DFT results

[DFT-PBE] trigonal Sn4Ge2SeTe5 [P3m1, #156], point defect Ag_Sn (site 1 of 4), 1 in every 12 substituted: cell parameter a = 4.348 Å, lattice parameter c = 21.90 Å, average of the 6 shortest interatomic distances from the doping site = 3.119 Å, change in average atomic volume = -2.432 %
[DFT-PBE] NaCl-type InP, (001) facet, 13.6 Å thin film: surface energy σ = 0.4 J/m² [measured: InP (F-43m): surface energy 0.86 J/m² (single crystal, (110) face, indentation bend fracture)]
[DFT-PBE] trigonal ordered Sc0.5In0.5N [P3m1, #156]: min. optical phonon freq. at Γ (imag. as negative) = 120.1 1/cm
[RPBE] rock-salt PbSe, (110) facet, 13.2 Å thin film: electron affinity = 3.6 eV [measured: PbSe (Fm-3m): electron affinity 4.2 eV]
[DFT-PBEsol] trigonal HfMoCN [P3m1, #156], point defect Sn_Hf, 1 in every 9 substituted: energy of substitution = 3.7 eV
[PET-OMat-S (machine-learned potential)] trigonal AlWCN [P3m1, #156] (remark: without LO-TO splitting): maximum zone-center phonon frequency (no LO-TO splitting) = 724 1/cm
[DFT-PBE] Ta2PdS6, isolated sheet: work function φ = 5.5 eV
[DFT-PBEsol] tetragonal GeSi5 [I-4m2, #119], (100) facet, 3.9 Å thick hydrogen-passivated film: γ (relative to bulk and molecular H2) = 0.193 J/m²
[HSE06@PBE] LiGaSe2 [I-42d], Ag substituting for Li, 1 in 8: calculated largest spacing between adjacent energy levels near the Fermi level = 2.805 eV, calculated gap between the highest occupied and lowest unoccupied levels = 2.805 eV [measured: undoped LiGaSe2 (I-42d): band gap 3.4 eV (powder, optical band gap)]
[hybrid DFT (HSE06)] AlSb, film, in (110) orientation,, approx. thickness 13 Å, N instead of the outermost Sb (remark: doubtful: the step to a band edge, which was taken from another method's bands, may not hold here): work function φ = 5.0 eV
[DFT-PBE] orthorhombic ZnCd3SSeTe2 [Pmm2, #25]: mean interatomic distance between zinc and its 4 nearest neighbouring atoms = 2.606 Å
[DFT-PBE] tetragonal KAlF4 [I-4m2, #119], point defect Pb_K, 1 in every 8 substituted: calculated largest spacing between adjacent energy levels near the Fermi level = 5.333 eV, calculated gap between the highest occupied and lowest unoccupied levels = 0.000 eV
[DFT-PBE] YIn2N3 [Immm], (001) surface, 19.9 Å film: surface energy σ = 1.9 J/m²
[DFT (LDA)] monoclinic ordered GaP0.5As0.5 [Pm, #6] (remark: doubtful: it includes the strain energy of another functional's geometry): ΔE_f = -0.3 eV atom⁻¹
[DFT-PBEsol] Si3GeSn2 [Imm2], (100) surface, 8.2 Å film, hydrogen-capped: electron affinity = 3.8 eV
[WC] orthorhombic MoW2Al [Imm2, #44] (remark: doubtful: it includes the strain energy of another functional's geometry): Mo3Al–W3Al mixing energy (Immm endmembers as reference) = 6.103 meV/atom
[DFT (r2SCAN)] rhombohedral Au2In3Sn [R-3m, #166], point defect Cd_Au (next to 5 In and 3 Sn), x_Cd = 8.33%: cell parameter a = 4.668 Å, lattice parameter c = 46.57 Å, average of the 8 shortest interatomic distances from the doping site = 2.961 Å, change in average atomic volume = 1.326 %
[DFT-PBE] rhombohedral In2GaAlN4 [R3m, #160]: calculated energy gap = 0.4 eV
[DFT (LDA)] wurtzite ZnO, (10-10) facet, 11.4 Å thin film: surface energy σ = 1.2 J/m²
[DFT (LDA)] orthorhombic Pb2ZrTiO6 [Amm2, #38] (remark: doubtful: it includes the strain energy of another functional's geometry): ΔE_f = -2.7 eV atom⁻¹
[PET-OMat-S (machine-learned potential)] PtPdSe2S2 [P21/c], neutral Se-on-S antisite, 24-atom cell, from the pure elements (remark: doubtful: it includes the strain energy of another functional's geometry): E_form = 0.1 eV
[DFT (LDA)] hexagonal CdTe: calculated energy gap = 0.4 eV [measured: CdTe (P63mc): band gap 1.47 eV (film, UV-Vis absorption)]
[DFT (r2SCAN)] tetragonal NiSi2 [I4/mcm, #140], point defect C_i^0, in-plane strain: +0.8% biaxial, plane: (001), cell size: 24 atoms, μ_Si at the Si-rich limit: E_form = 1.7 eV
[LDA+U] CdCl2-type CoCl2 [R-3m], sheet, 2 layers: magnetic moment per atom = 1.0 Bohr magnetons per atom
[GFN1-xTB (tight binding)] trigonal GaAl2P3 [P3m1, #156]: stiffness matrix element C44 = 31.59 GPa
[PBE0@PBE] CdZnSSe [R3m], (11-20) surface, 8.1 Å film: E_vac − E_VBM = 6.9 eV
[DFT-PBE] Pd2Ni2AuIn5 [Pm], Mg substituting for In (next to 1 Au, 5 In, 3 Ni and 2 Pd), 20% Mg: near-Fermi-level density of states (DOS, window half-width ≈ 0.4 eV) = 0.448 states/eV per atom
[DFT-PBE] monoclinic Pb2SnGeCl8 [Pm, #6]: mean atomic volume = 30 Å³ per atom
[DFT-PBEsol] LaAlO3 [I4/mcm], Ba substituting for La, 25% Ba: cell parameter a = 5.385 Å, lattice parameter c = 7.612 Å, average of the 12 shortest interatomic distances from the doping site = 2.738 Å, change in average atomic volume = 1.999 %
[rev-vdW-DF2] rhombohedral ordered PbS0.5Se0.5 [R-3m, #166] (remark: doubtful: it includes the strain energy of another functional's geometry): ΔE_f = -0.6 eV atom⁻¹
[DFT (r2SCAN)] InGaN2 [I-42d], (110) surface, 6.8 Å film: electron affinity = 4.5 eV
[WC] orthorhombic TiRuO4 [Cmmm, #65]: near-Fermi-level density of states (DOS, window half-width ≈ 0.2 eV) = 0.664 states/eV per atom